Simulation summary

cubic ReO3 in Pm-3m, cubic, at 20 GPa / SevenNet-0 (machine-learned potential) / volume 12.7 Å³/atom [experimental value: ReO3 (Pm-3m) at ambient pressure: volume = 13.02 Å³/atom (diffraction)]
tetragonal CsAuCl3 perovskite in I4/mmm, tetragonal / PBEsol (remark: doubtful) / electron effective mass 0.17 m_e
villiaumite (NaF) / PET-OMAD-S (machine-learned potential) / shear modulus (Hill average) 31.29 GPa / Young's modulus (Hill average) 76.53 GPa / elastic constant C11 97.92 GPa / elastic constant C12 20.11 GPa / elastic constant C44 27.04 GPa / Poisson's ratio (Hill average) 0.223 [experimental value: shear modulus = 31 GPa (cubic, polycrystal, 293 K), Young's modulus = 76.99 GPa (NaCl structure, polycrystal, 298 K, Voigt-Reuss-Hill average of single-crystal constants, from single-crystal elastic constants), C11 = 96.8 GPa (NaCl structure), C12 = 24 GPa (single crystal, 298 K, adiabatic), C44 = 27.94 GPa (single crystal, 300 K), Poisson's ratio = 0.24]
ZrSiTe in P4/nmm, tetragonal / PET-OMAD-S (machine-learned potential) (remark: without LO-TO splitting) / highest zone-center phonon 321 cm-1
ordered ZnSe0.5S0.5 in P-4m2, tetragonal / Stillinger-Weber (force field) / energy of mixing from ZnSe and ZnS in the F-43m structure 10.14 meV/atom
half-Heusler LiCdAs in F-43m, cubic / PET-OMAD-S (machine-learned potential) / bulk modulus 48 GPa
KYS2 in R-3m, rhombohedral / PW91 / volume 26.1 Å³/atom [experimental value: volume = 25.54 Å³/atom (293 K, diffraction)]
Mg2Si in Fm-3m, -2.4% uniaxial strain along [111] / PBE / energy relative to the unstrained cell 4.536 meV/atom / uniaxial stress, positive in tension -2.863 GPa